{"formula": "TiPt2NiSi4", "sg": "Pm", "xc": "PBE", "lattice constant a [Å]": 5.514, "b-axis lattice constant [Å]": 3.507, "lattice parameter c [Å]": 6.122, "mass density [g/cm^3]": 8.542, "avg. NN distance rNN [Å]": 2.417, "angle between the a and c axes of the conventional cell [°]": 90.16}
{"formula": "Co3Cu4", "sg": "R-3m", "xc": "PBEsol", "lattice constant a [Å]": 2.467, "lattice parameter c [Å]": 43.53, "mass density [g/cm^3]": 9.355, "avg. NN distance rNN [Å]": 2.467, "minimum first-shell distance around Co [Å]": 2.467, "longest Co–X distance (X = first-shell neighbor) [Å]": 2.513}
{"formula": "TiPt3S6Se2", "sg": "P3m1", "case": "ε_biax = -1.2% in the (0001) plane", "xc": "PBE+D3(BJ)", "lattice constant a [Å]": 3.537, "lattice parameter c [Å]": 20.38, "mass density [g/cm^3]": 7.396, "avg. NN distance rNN [Å]": 2.420, "minimum first-shell distance around Se [Å]": 2.470, "longest Se–X distance (X = first-shell neighbor) [Å]": 2.476}
{"formula": "Ti5C2N3", "sg": "I4/mmm", "xc": "PBEsol", "lattice constant a [Å]": 2.997, "lattice parameter c [Å]": 21.20, "mass density [g/cm^3]": 5.329, "avg. NN distance rNN [Å]": 2.113, "minimum first-shell distance around C [Å]": 2.107, "longest C–X distance (X = first-shell neighbor) [Å]": 2.127}
{"formula": "TaVS5", "sg": "I4mm", "case": "1 GPa", "xc": "PBE", "lattice constant a [Å]": 6.316, "lattice parameter c [Å]": 11.02, "mass density [g/cm^3]": 2.963, "avg. NN distance rNN [Å]": 2.227, "minimum first-shell distance around Ta [Å]": 2.252, "longest Ta–X distance (X = first-shell neighbor) [Å]": 2.350}
{"formula": "HgZn7Se4S4", "sg": "Pm", "case": "ε_biax = -1% in the (001) plane", "xc": "PBE", "lattice constant a [Å]": 6.858, "b-axis lattice constant [Å]": 3.952, "lattice parameter c [Å]": 13.19, "mass density [g/cm^3]": 5.120, "avg. NN distance rNN [Å]": 2.397, "minimum first-shell distance around Se [Å]": 2.450}
{"formula": "Na2In2GeS6", "sg": "Cc", "xc": "PBE", "lattice constant a [Å]": 12.26, "b-axis lattice constant [Å]": 8.049, "lattice parameter c [Å]": 12.54, "mass density [g/cm^3]": 3.060, "avg. NN distance rNN [Å]": 2.431, "angle between the a and c axes of the conventional cell [°]": 108.5, "lab value": "a = 12.165, b = 7.821, c = 12.236 Å (single crystal, 293 K, single-crystal X-ray diffraction, on the paper's own axes), density = 3.256 g/cm³ (monoclinic, from X-ray cell)"}
{"formula": "AlB2N3", "sg": "Fmm2", "case": "1 GPa", "xc": "rev-vdW-DF2", "lattice constant a [Å]": 2.677, "b-axis lattice constant [Å]": 6.557, "lattice parameter c [Å]": 14.32, "mass density [g/cm^3]": 2.395, "avg. NN distance rNN [Å]": 1.496, "minimum first-shell distance around B [Å]": 1.429}
{"formula": "rutile NiF2", "sg": "P42/mnm", "case": "ε_biax = -1.2% in the (001) plane", "xc": "PBEsol", "lattice constant a [Å]": 4.581, "lattice parameter c [Å]": 3.078, "mass density [g/cm^3]": 4.971, "avg. NN distance rNN [Å]": 1.967, "minimum first-shell distance around Ni [Å]": 1.967, "longest Ni–X distance (X = first-shell neighbor) [Å]": 1.997, "lab value": "unstrained NiF2 (rutile, P42/mnm): a = 4.65, c = 3.08 Å; unstrained NiF2 (tetragonal, P42/mnm): density = 4.7 g/cm³"}
{"formula": "GaSc2AlB2N6", "sg": "Cm", "xc": "PBE", "lattice constant a [Å]": 10.60, "b-axis lattice constant [Å]": 2.978, "lattice parameter c [Å]": 8.114, "mass density [g/cm^3]": 3.846, "avg. NN distance rNN [Å]": 1.734, "angle between the a and c axes of the conventional cell [°]": 99.68}
{"formula": "Zn2SnGeO6", "sg": "R3", "xc": "PBEsol", "lattice constant a [Å]": 5.161, "lattice parameter c [Å]": 13.58, "mass density [g/cm^3]": 6.649, "avg. NN distance rNN [Å]": 1.944}
{"formula": "2H-SnS2", "sg": "P-3m1", "case": "4.5 GPa", "xc": "PBE+D3(BJ)", "lattice constant a [Å]": 3.616, "lattice parameter c [Å]": 5.386, "mass density [g/cm^3]": 4.977, "avg. NN distance rNN [Å]": 2.556, "minimum first-shell distance around Sn [Å]": 2.556, "longest Sn–X distance (X = first-shell neighbor) [Å]": 2.556, "lab value": "SnS2 (CdI2 (brucite) type, one-layer hexagonal, P-3m1) at ambient pressure: a = 3.638, c = 5.88 Å (single crystal, 300 K, single-crystal X-ray diffraction); SnS2 (P-3m1) at ambient pressure: density = 4.6 g/cm³ (specific gravity relative to water)"}
{"formula": "TlGaTi2S6", "sg": "Pmm2", "case": "-0.5% uniaxial strain along [100]", "xc": "PBEsol", "lattice constant a [Å]": 4.760, "b-axis lattice constant [Å]": 9.428, "lattice parameter c [Å]": 5.065, "mass density [g/cm^3]": 4.107, "avg. NN distance rNN [Å]": 2.329, "minimum first-shell distance around Ti [Å]": 2.128}
{"formula": "Hf2W2AlC3", "sg": "P-3m1", "case": "-3% biaxial strain in the (0001) plane", "xc": "r²SCAN", "lattice constant a [Å]": 3.106, "lattice parameter c [Å]": 24.31, "mass density [g/cm^3]": 12.88, "avg. NN distance rNN [Å]": 2.247, "minimum first-shell distance around C [Å]": 2.079, "longest C–X distance (X = first-shell neighbor) [Å]": 2.300}
{"formula": "Mg2FeCuSb2", "sg": "Pnma", "xc": "PBE", "lattice constant a [Å]": 14.59, "b-axis lattice constant [Å]": 4.285, "lattice parameter c [Å]": 7.506}
{"formula": "MgCdPI", "sg": "P3m1", "case": "ε_biax = -0.5% in the (0001) plane", "xc": "PBE+D3(BJ)", "lattice constant a [Å]": 4.324, "lattice parameter c [Å]": 7.482, "mass density [g/cm^3]": 4.038, "avg. NN distance rNN [Å]": 2.555, "minimum first-shell distance around P [Å]": 2.406, "longest P–X distance (X = first-shell neighbor) [Å]": 2.498}
{"formula": "La3Sn2N3O4", "sg": "Immm", "xc": "PBE", "lattice constant a [Å]": 4.082, "b-axis lattice constant [Å]": 4.143, "lattice parameter c [Å]": 21.17, "mass density [g/cm^3]": 7.052, "avg. NN distance rNN [Å]": 2.218}
{"formula": "Ga4AlP2As3", "sg": "R3m", "case": "ε_biax = -2.25% in the (0001) plane", "xc": "PBEsol", "lattice constant a [Å]": 3.855, "lattice parameter c [Å]": 48.81, "mass density [g/cm^3]": 4.699, "avg. NN distance rNN [Å]": 2.372, "minimum first-shell distance around Ga [Å]": 2.350, "longest Ga–X distance (X = first-shell neighbor) [Å]": 2.446}
{"formula": "Na8VP4", "sg": "Fd-3m", "xc": "PBE", "lattice constant a [Å]": 13.41}
{"formula": "Ga3AlAs2Bi2", "sg": "Pm", "case": "ε_biax = -1% in the (001) plane", "xc": "PBE", "lattice constant a [Å]": 7.377, "b-axis lattice constant [Å]": 4.258, "lattice parameter c [Å]": 7.538, "mass density [g/cm^3]": 5.965, "avg. NN distance rNN [Å]": 2.565, "minimum first-shell distance around Al [Å]": 2.554}
{"formula": "InAlSb2", "sg": "R3m", "xc": "PBE", "lattice constant a [Å]": 4.545, "lattice parameter c [Å]": 22.29, "mass density [g/cm^3]": 4.815, "avg. NN distance rNN [Å]": 2.740, "minimum first-shell distance around Al [Å]": 2.692, "longest Al–X distance (X = first-shell neighbor) [Å]": 2.751}
{"formula": "MoIrGe2", "sg": "P21", "xc": "r²SCAN", "lattice constant a [Å]": 4.935, "b-axis lattice constant [Å]": 4.843, "lattice parameter c [Å]": 5.086, "mass density [g/cm^3]": 11.84, "avg. NN distance rNN [Å]": 2.475, "angle between the a and c axes of the conventional cell [°]": 90.06}
{"formula": "YReRu2Si2", "sg": "Cmmm", "case": "-1% uniaxial strain along [100]", "xc": "PBE", "lattice constant a [Å]": 5.523, "b-axis lattice constant [Å]": 9.348, "lattice parameter c [Å]": 3.792, "mass density [g/cm^3]": 9.047, "avg. NN distance rNN [Å]": 2.562, "minimum first-shell distance around Re [Å]": 2.489}
{"formula": "Y2Sc3AlN6", "sg": "C2/m", "case": "at 5 GPa", "xc": "PBE", "lattice constant a [Å]": 5.620, "b-axis lattice constant [Å]": 9.627, "lattice parameter c [Å]": 5.596, "mass density [g/cm^3]": 4.957, "avg. NN distance rNN [Å]": 2.202, "minimum first-shell distance around N [Å]": 2.143}
{"formula": "cubic RuTe2", "xc": "PBE", "lattice constant a [Å]": 6.464, "mass density [g/cm^3]": 8.760, "avg. NN distance rNN [Å]": 2.675, "lab value": "a = 6.36 Å (C2 (pyrite type)), density = 9.066 g/cm³ (pyrite)"}
{"formula": "wurtzite MnO", "case": "magnetic ordering: ferromagnetic", "xc": "PBEsol", "lattice constant a [Å]": 3.400, "lattice parameter c [Å]": 5.311, "mass density [g/cm^3]": 4.431, "avg. NN distance rNN [Å]": 2.049, "lab value": "MnO (Fm-3m): density = 5.46 g/cm³ (298 K); MnO (P63mc): a = 3.372, c = 5.386 Å (diffraction)"}
{"formula": "Co3Pd4Ni3", "sg": "Cm", "xc": "PBEsol", "lattice constant a [Å]": 15.81, "b-axis lattice constant [Å]": 2.622, "lattice parameter c [Å]": 6.089, "mass density [g/cm^3]": 10.55, "avg. NN distance rNN [Å]": 2.479, "angle between the a and c axes of the conventional cell [°]": 103.8}
{"formula": "KBaMnO3", "sg": "Cmce", "xc": "PBE+U", "lattice constant a [Å]": 5.951, "b-axis lattice constant [Å]": 11.52, "lattice parameter c [Å]": 13.02}
{"formula": "MgZn4O5", "sg": "I-4m2", "case": "ε_[001] = -1.5%, uniaxial", "xc": "r²SCAN", "lattice constant a [Å]": 3.249, "lattice parameter c [Å]": 22.40, "mass density [g/cm^3]": 5.139, "avg. NN distance rNN [Å]": 1.971, "minimum first-shell distance around O [Å]": 1.958, "longest O–X distance (X = first-shell neighbor) [Å]": 1.978}
{"formula": "Co2Ru2O7", "sg": "Fd-3m", "xc": "PBE+U", "lattice constant a [Å]": 9.883}
{"formula": "orthorhombic TiNiSi", "case": "ε_biax = -0.5% in the (010) plane", "xc": "PBEsol", "lattice constant a [Å]": 6.062, "b-axis lattice constant [Å]": 3.644, "lattice parameter c [Å]": 6.918, "mass density [g/cm^3]": 5.853, "avg. NN distance rNN [Å]": 2.374, "minimum first-shell distance around Si [Å]": 2.282, "lab value": "TiNiSi (Pnma): a = 6.139 Å (powder, Guinier X-ray diffraction, on the paper's own axes)"}
{"formula": "CoAl3", "sg": "Pm-3m", "case": "ε_[111] = +2.4%, uniaxial", "xc": "PBEsol", "lattice constant a [Å]": 3.777, "mass density [g/cm^3]": 4.313, "avg. NN distance rNN [Å]": 2.644, "minimum first-shell distance around Co [Å]": 2.644, "longest Co–X distance (X = first-shell neighbor) [Å]": 2.698, "mean transverse normal strain [%]": -0.647}